Calculated properties

- Hf3Ta3Si4 (hafnium tantalum silicide) (Amm2, No. 38), +2% uniaxial deformation along [100]: r2SCAN unit-cell parameter a 3.714 Å, unit cell dimension b 9.546 Å, c-axis lattice parameter 9.491 Å, density ρ 11.75 g/cm³, mean NN distance 2.551 Å, shortest Ta–X distance (X in the first shell) 2.627 Å
- CsTaAs2O8 (C2/m, No. 12), under biaxial strain of -1% in the (010) plane: r2SCAN (remark: doubtful) effective mass of electrons 1.01 m_e
- SbCl5 (P21/c), at 1 GPa: HSE06+D3(BJ) calculated band gap E_g 3.0 eV
- C16H10ZnN4O2 (P-1, No. 2): r²SCAN+D3(BJ) unit-cell parameter a 3.759 Å, unit cell dimension b 8.431 Å, c-axis lattice parameter 10.41 Å, density ρ 1.841 g/cm³, mean NN distance 1.196 Å, shortest C–X distance (X in the first shell) 1.081 Å
- Ba3Bi2P4 (barium bismuth phosphide) (C2/c, No. 15): r2SCAN calculated minimum vertical band gap 0.916 eV
- carbon tetrafluoride phase II, at a pressure of 1 GPa: r²SCAN+D4 cell volume per atom 11 Å3/atom; vs measured: CF4 (C2/c) at ambient pressure: volume 13.28 Å³/atom (diffraction)
- tin carbide (P3m1, No. 156): PBEsol+D3(BJ) calculated minimum vertical band gap 0.841 eV
- ordered CdS0.5Se0.5 (P3m1, No. 156), [11-20], [1-100] shear strain component = +1.12%: r2SCAN calculated band gap E_g 1.1 eV
- U2Rh2Sn intermetallic (P4/mbm, No. 127), under biaxial strain of +3% in the (001) plane: PBEsol (remark: doubtful: the average over energy may be far from the value at the Fermi level itself, and can even change the other way) density of electronic states g(E) within roughly 0.2 eV on either side of the Fermi level 2.175 states/eV per atom
- Sr3CaO (Pm-3m): r2SCAN density ρ 3.138 g/cm³, mean NN distance 2.992 Å, unit-cell parameter a 5.526 Å, average distance from the Ca site to its 12 nearest neighbors 3.908 Å
- FeCo5Al4 intermetallic (P4/mmm, No. 123): r2SCAN net magnetic moment μ 0.6 μB/atom
- Nb4W5 intermetallic (I4/mmm, No. 139): PBEsol cell volume per atom 16 Å3/atom
- C10H6O2 (P-1): rVV10 cell volume per atom 10 Å3/atom
- CaAg2GeSSe3 (P1, No. 1): MACE-MPA-0 (machine-learned potential) cell volume per atom 25 Å3/atom
- beta-tin, -1.2% uniaxial deformation along [001]: PBEsol cell volume per atom 27 Å3/atom; vs measured: unstrained Sn (I41/amd): volume 27.05 Å³/atom (diffraction)
- Co3CuAl2 intermetallic (P3m1, No. 156), at a pressure of 1.5 GPa: PBEsol cell volume per atom 12 Å3/atom
- Hf2MoCo6Al3 intermetallic (P4/mmm, No. 123), same cell size and shape as Ti2MoCo6Al3: r2SCAN density of electronic states g(E) within roughly 0.4 eV on either side of the Fermi level 0.469 states/eV per atom, electron spin polarization in an energy window around E_F 22.07 %, largest local spin magnetic moment μ_spin 1.242 μB
- keatite (SiO2) (P43212), +1.5% uniaxial strain along [001]: CHGNet 0.3.0 (machine-learned potential) total energy per atom referenced to zero strain 0.383 meV atom⁻¹, σ (uniaxial, tension positive) 0.683 GPa
- VRuCoNi intermetallic (Pmmm, No. 47): PBEsol orbital moment m_orb of the most strongly magnetic element 0.030 μB
- Fe2Pt3Ni2 intermetallic (R3m, No. 160): EAM (force field) c44 49.83 GPa, Poisson's ratio (Voigt–Reuss–Hill average) 0.371, polycrystalline longitudinal sound velocity 4.114 km/s, transverse acoustic velocity v_T in polycrystalline form 1.863 km/s, θ_D from elastic constants 267.7 K
- LaCuF6 (lanthanum copper fluoride) (R-3m, No. 166): r2SCAN formation energy -3.1 eV per atom
- Ga4AlInN6 (Cmmm), -1.6% uniaxial strain along [001]: PBEsol cell volume per atom 10 Å3/atom
- Ta7Ni intermetallic (Pm-3, No. 200): HSE06 cell volume per atom 17 Å3/atom
- Ta3W2Mo3 intermetallic (Pmmm, No. 47), under biaxial strain of +2% in the (001) plane: r2SCAN spectral reflectance at 589 nm 53.87 %, 193 nm refractive index 1.236
- ZrWMo2S8 (zirconium tungsten molybdenum sulfide) (P-6m2, No. 187): GFN1-xTB (tight binding) (remark: doubtful: it relaxed to a cell whose proportions differ from the given one's by over 8%) calculated band gap E_g 0.3 eV
- Y6Ir3CoNi2Zn3 (Imm2, No. 44), -0.75% uniaxial deformation along [001]: r2SCAN density of electronic states g(E) within roughly 0.4 eV on either side of the Fermi level 0.617 states/eV per atom
- selenium dioxide (Pmc2_1, No. 26), under biaxial strain of +1% in the (010) plane: r²SCAN+D3(BJ) effective mass of electrons 0.98 m_e
- VPd6In intermetallic (P4/mmm, No. 123): r²SCAN+rVV10 density of electronic states g(E) within roughly 0.2 eV on either side of the Fermi level 0.611 states/eV per atom, electron spin polarization in an energy window around E_F 39.18 %, largest local spin magnetic moment μ_spin 1.459 μB
- HfCr2N (hafnium chromium nitride) (Cmmm, No. 65): SevenNet-l3i5 (machine-learned potential) cell volume per atom 13 Å3/atom
- potassium cobalt fluoride (P4/mmm, No. 123), +0.75% uniaxial deformation along [001]: SevenNet-l3i5 (machine-learned potential) total energy per atom referenced to zero strain 0.232 meV atom⁻¹, σ (uniaxial, tension positive) 0.707 GPa
- NbMoCr2N2 (niobium molybdenum chromium nitride) (P4mm, No. 99), under biaxial strain of -1.5% in the (001) plane: r2SCAN strain perpendicular to the (001) plane 0.845 %
- Ru6Co4CuNi intermetallic (P3m1, No. 156): HSE06 net magnetic moment μ 0.8 μB/atom